Simulation summary

Within r2SCAN meta-GGA, LiTa6O15 (space group Pmc21) is found to have a volume of 13.3 Å³/atom. Within r2SCAN meta-GGA, Ba<sub>2</sub>Pd<sub>12</sub>As<sub>7</sub> (space group P-3) is found to have a volume of 18.0 Å³/atom. In the lab, Li2La2Ge3 (Cmcm) shows a volume of 21.55 Å³/atom (200 K, diffraction). Li2La2Ge3 (space group Cmcm) was studied in r2SCAN meta-GGA, where its volume equals 21.8 Å³/atom. Experiment gives UNCl (P4/nmm) a volume of 17.97 Å³/atom (diffraction). Within r²SCAN+rVV10, UNCl (uranium nitride chloride) (space group C2/m) is found to have a volume of 19.9 Å³/atom. Within r2SCAN meta-GGA, Ba<sub>2</sub>Sr<sub>6</sub>PtIn (space group Fm-3m) is found to have a volume of 51.5 Å³/atom. CaRh2Zn3 (space group P6/mmm) was studied in r2SCAN meta-GGA, where its volume equals 16.9 Å³/atom. Within r2SCAN meta-GGA, Ti2Ge3Si (space group Pmma) is found to have a volume of 15.6 Å³/atom. Y<sub>3</sub>RhCu<sub>3</sub> (space group C2/m) was studied in r2SCAN meta-GGA, where its volume equals 20.2 Å³/atom. As measured, C4H8Cl3MoO2 (P-1) has a volume of 12.09 Å³/atom (100 K, diffraction). C<sub>4</sub>H<sub>8</sub>Cl<sub>3</sub>MoO<sub>2</sub> (space group P-1) was studied in r²SCAN+rVV10, where its volume equals 11.7 Å³/atom. Mn4FeGa (space group C2/m) was studied in r2SCAN meta-GGA, where its volume equals 13.3 Å³/atom. EuFe<sub>2</sub>B<sub>6</sub> (space group Immm) was studied in r2SCAN meta-GGA, where its volume equals 9.1 Å³/atom. TlAgPuTe<sub>3</sub> (space group Cmcm) was studied in r²SCAN+rVV10, where its volume equals 31.3 Å³/atom. CaIn2Sb (space group I-4m2) was studied in r²SCAN+rVV10, where its volume equals 26.4 Å³/atom. Na<sub>2</sub>CoTeO<sub>6</sub> (space group Cc) was studied in r²SCAN+U, where its volume equals 11.7 Å³/atom. Within r2SCAN meta-GGA, TiV<sub>3</sub>Mo<sub>4</sub> (space group P4/mmm) is found to have a volume of 14.6 Å³/atom. Within r²SCAN+rVV10, C<sub>12</sub>H<sub>14</sub>N<sub>8</sub>S<sub>2</sub> (space group C2/c) is found to have a volume of 9.9 Å³/atom.